Compound	Space group	System	Functional	Result	measured
YPd2Si2	I4/mmm	-	DFT (PBEsol)	density of states within about 0.2 eV of the Fermi energy 0.498 states/eV per atom; Voigt–Reuss–Hill shear modulus 58.33 GPa; polycrystalline Young's modulus (Hill) 154.3 GPa; elastic tensor component C11 212.0 GPa; elastic tensor component C12 77.25 GPa; elastic tensor component C13 127.9 GPa	-
NbVCO	P3m1	-	DFT (PBEsol)	density of states within about 0.2 eV of the Fermi energy 0.470 states/eV per atom; average vF 3.061 10⁵ m/s; Voigt–Reuss–Hill shear modulus 131.5 GPa; polycrystalline Young's modulus (Hill) 339.1 GPa; elastic tensor component C11 496.9 GPa; elastic tensor component C12 149.0 GPa	-
alpha-Ta	-	-	DFT (PBE)	density of states within about 0.2 eV of the Fermi energy 1.305 states/eV per atom; average vF 6.111 10⁵ m/s; free-carrier plasma energy averaged over all directions 9.081 eV; direction-averaged ρλ 4.137 10⁻¹⁶ Ω m²	plasma energy = 7.2 eV (295 K, Drude fit)
TiAgS2	P-3m1	-	DFT (PBEsol)	density of states within about 0.2 eV of the Fermi energy 0.621 states/eV per atom; average vF 3.363 10⁵ m/s; free-carrier plasma energy averaged over all directions 3.676 eV; Drude ħω_p (ab-plane component) 4.229 eV; unscreened plasma frequency along c 2.184 eV; direction-averaged ρλ 14.14 10⁻¹⁶ Ω m²	-
YB2	I4/mmm	-	r2SCAN meta-GGA	density of states within about 0.2 eV of the Fermi energy 0.546 states/eV per atom; average vF 5.354 10⁵ m/s; free-carrier plasma energy averaged over all directions 5.423 eV; Drude ħω_p (ab-plane component) 4.518 eV; unscreened plasma frequency along c 6.885 eV; direction-averaged ρλ 10.03 10⁻¹⁶ Ω m²	-
Al2CuIr	P4/mmm	fixed NiCuAl2 cell	DFT-LDA	density of states within about 0.2 eV of the Fermi energy 0.237 states/eV per atom; average vF 7.805 10⁵ m/s	-
fluorite-type PtGa2	Fm-3m	+2.25% shear strain between [110] and [001]	DFT (PBEsol)	density of states within about 0.2 eV of the Fermi energy 0.385 states/eV per atom; average vF 10.41 10⁵ m/s; free-carrier plasma energy averaged over all directions 8.260 eV; direction-averaged ρλ 8.107 10⁻¹⁶ Ω m²; E(ε) − E(0) 0.904 meV atom⁻¹; stress in shear 0.720 GPa	-
B2 CuSc	Pm-3m	-	WC	density of states within about 0.2 eV of the Fermi energy 0.682 states/eV per atom; average vF 4.797 10⁵ m/s	-